[PBE+D3(BJ)] VSSe in P3m1, #156: net magnetic moment = 0.1 μB per atom
[DFT-PBE] CaFeOs2C4 in Cmcm, #63: net magnetic moment = 0.0 μB per atom
[PBE+D3(BJ)] InBP2 in P3m1, #156: density = 4.942 g/cm³, mean distance to the nearest neighbour = 2.288 Å, lattice constant a = 3.277 Å, lattice constant c = 20.33 Å, mean distance from the In site to its first shell of neighbours = 2.820 Å
[DFT-r2SCAN] fluorite-type AuGa2: formation energy = -0.2 eV per atom
[WC] WC-type MoP: density of states within about 0.2 eV of the Fermi level = 0.388 states/eV per atom, mean Fermi velocity = 6.251 10⁵ m/s
[DFT-PBEsol] ZrTaSi2 in P21/m, -2.4% uniaxial strain along [001], other dimensions held: mean distance to the nearest neighbour = 2.523 Å, shortest distance from Ta to its first shell of neighbours = 2.607 Å, longest distance from Ta to its first shell of neighbours = 2.760 Å
[PBE0] HfGeSi2O8 in P3m1, #156: theoretical smallest direct gap = 6.595 eV
[BLYP] RuNbO4 in Cmmm, #65, P = 15 GPa (remark: doubtful): largest spin moment on one atom = 0.001 μB
[DFT-PBEsol] VHfCN in R3m, #160, uniaxial strain ∥ [1-100]: -1%: volume = 10 Å³ per atom
[revPBE] Pb2FeH6 in Fm-3m, #225: theoretical band gap = 0.8 eV
[DFT-HSE06] CdSiO3 in Pmn2_1, #31, P = 2 GPa: theoretical smallest direct gap = 3.613 eV [measured: CdSiO3 (P21/c) at ambient pressure: band gap = 5.1 eV (powder, 10 K, synchrotron UV-VUV luminescence excitation edge)]
[DFT-PBEsol] Fe2Pd3Ag3 in P4mm, #99: theoretical band gap = 0.0 eV
[PBE+D3(BJ)] NbW2TiSe8 in P3m1: formation energy = -0.7 eV per atom
[MACE-MPA-0 (machine-learned potential)] Ga2Al3As3Sb2 in R3m, #160: lowest optical phonon at the zone centre (negative if imaginary) = 39.03 cm⁻¹
[SevenNet-0 (machine-learned potential)] Zn3InAlO6 in R3m, #160, uniaxial strain ∥ [11-20]: +1.5%: energy relative to the unstrained cell = 1.053 meV/atom, uniaxial stress, positive in tension = 1.876 GPa
[DFT (LDA)] alpha-GeS, uniaxial strain ∥ [001]: -1% (remark: doubtful: the k-points may have missed a band edge, or a crossing of bands): theoretical band gap = 0.6 eV [measured: unstrained GeS (Pnma): band gap = 1.59 eV (single crystal, room-temperature absorption)]
[DFT-r2SCAN] Ga4InN5 in R-3m, #166: theoretical smallest direct gap = 1.515 eV [measured: Ga4InN5 (alloy, P63mc): band gap = 2.58 eV (film, 51 nm, band-edge photoluminescence peak)]
[MEAM (force field)] MnFe5 in P-3m1, #164, biaxially strained by -1.5% in the (0001) plane: volume = 12 Å³ per atom
[DFT-PBEsol] Ga2AlAs3 in Imm2, #44: theoretical smallest direct gap = 0.862 eV
[DFT-PBE] ZrTi2Ni9 in R-3m, #166: largest spin moment on one atom = 0.000 μB
[rVV10] MoW2S3Se3, 2D form (remark: doubtful): ionization potential = 6.0 eV
[DFT-PBE] CdSnSTe in R3m: lowest optical phonon at the zone centre (negative if imaginary) = 58.29 cm⁻¹
[DFT (LDA)] marcasite-type OsP2: volume = 15 Å³ per atom [measured: volume = 14.45 Å³/atom (120 K, diffraction)]
[BLYP] RuCo2TiSi4 in R-3m, #166 (remark: doubtful: it includes the strain energy of another functional's geometry): formation energy = -0.2 eV per atom